Computed values

Task: estimate the hybrid DFT (HSE06) result for In4Ga3P7 [R3m] (on the lattice of In4Ga3As7).
Answer: computed minimum direct band gap 0.874 eV

Q: What does r2SCAN50 give for CsGaSe$_{2}$ [C2/c, monoclinic] (at 1 GPa)?
A: The computed minimum direct band gap is 6.140 eV.

Task: estimate the GW (G0W0 from PBE) result for thortveitite-type Sc$_{2}$Si$_{2}$O$_{7}$.
Answer: computed minimum direct band gap 7.359 eV

Q: What does PBEsol+D3(BJ) give for K$_{2}$MgTe$_{2}$ [Ibam, orthorhombic] (on the lattice of K2CdTe2)?
A: The computed minimum direct band gap is 2.376 eV.

Task: estimate the DD-RSH-CAM result for BaSe [R3m, rhombohedral] (on the lattice of BaTe).
Answer: computed minimum direct band gap 3.434 eV
Measurements on unstrained BaSe (NaCl type, Fm-3m) find a smallest direct gap of 3.66 eV (single crystal, 2 K, direct gap at X point).

Task: estimate the DFT (r2SCAN) result for GeSi$_{2}$ [Imma, orthorhombic] (-3% biaxial strain in the (001) plane).
Answer: computed minimum direct band gap 1.196 eV

Task: estimate the DFT (r2SCAN) result for wurtzite-derived Zn$_{2}$PN$_{3}$.
Answer: computed minimum direct band gap 3.851 eV

Q: What does hybrid DFT (HSE06) give for Rb4SSe [P4/mmm] (-0.5% biaxial strain in the (001) plane)?
A: The computed minimum direct band gap is 2.793 eV, the strain energy per atom is -0.462 meV per atom and the mean in-plane stress σ$_{∥}$ (positive = tensile) is -0.176 GPa.

Task: estimate the r2SCAN0 result for Mg2BeHgS4 [R3m].
Answer: computed minimum direct band gap 3.072 eV

Q: What does LAK give for Au1 Ba2 N1 [R3̄m, rhombohedral] (cell parameters taken from Sr₂AuN)?
A: The computed minimum direct band gap is 0.778 eV.

Task: estimate the hybrid DFT (HSE06) result for Ca$_{2}$Mg$_{2}$SiGe [Pmc2$_{1}$, orthorhombic] (on the lattice of Sr2Mg2SiGe).
Answer: computed minimum direct band gap 0.398 eV

Q: What does hybrid DFT (HSE06) give for Mg$_{3}$CdZn$_{2}$O$_{6}$ [P3m1, trigonal]?
A: The computed minimum direct band gap is 1.970 eV.

Task: estimate the hybrid DFT (HSE06) result for Mg2CdZn3S6 [P3m1].
Answer: computed minimum direct band gap 3.103 eV

Task: estimate the hybrid DFT (HSE06) result for wurtsalt ZnZrN$_{2}$ (-1.5% biaxial strain in the (0001) plane).
Answer: computed minimum direct band gap 3.761 eV

Task: estimate the DFT (r2SCAN) result for Cd2SeTe [P-4m2] (-0.75% uniaxial strain along [001]).
Answer: computed minimum direct band gap 0.931 eV

Q: What does DD-r2SCANH give for BaScGeF [P4/nmm, tetragonal] (-1% biaxial strain in the (110) plane)?
A: The computed minimum direct band gap is 1.692 eV.

Q: What does BLYP give for α-AgGaO$_{2}$ [R-3m, rhombohedral] (+3% uniaxial strain along [1-100], other dimensions held)?
A: The computed minimum direct band gap is 1.859 eV.
Experiment gives unstrained AgGaO2 (Pna21) a band gap of 2.19 eV (powder).

Q: What does hybrid DFT (HSE06) give for K2RbYI6 [R3]?
A: The computed minimum direct band gap is 4.688 eV.

Q: What does hybrid DFT (HSE06) give for Zn$_{2}$PbO$_{4}$ [Fd-3m, cubic] (on the lattice of Ni2PbO4)?
A: The computed minimum direct band gap is 1.192 eV.

Q: What does CAM-B3LYP give for Rb$_{2}$LiAlCl$_{6}$ [Fm-3m, cubic]?
A: The computed minimum direct band gap is 8.583 eV.

Task: estimate the hybrid DFT (HSE06) result for LiTiNO [P-6m2, hexagonal].
Answer: computed minimum direct band gap 1.705 eV

Q: What does HSEsol give for HfZrRh$_{2}$Sb$_{2}$ [R3m, rhombohedral]?
A: The computed minimum direct band gap is 2.082 eV.

Q: What does hybrid DFT (HSE06) give for CdInGaSe$_{2}$Te$_{2}$ [C2, monoclinic] (-1.2% uniaxial strain along [001])?
A: The computed minimum direct band gap is 1.754 eV.

Task: estimate the r2SCAN+D3(BJ) result for LaIrH$_{6}$ [R-3m, rhombohedral] (-1.2% biaxial strain in the (11-20) plane).
Answer: computed minimum direct band gap 3.267 eV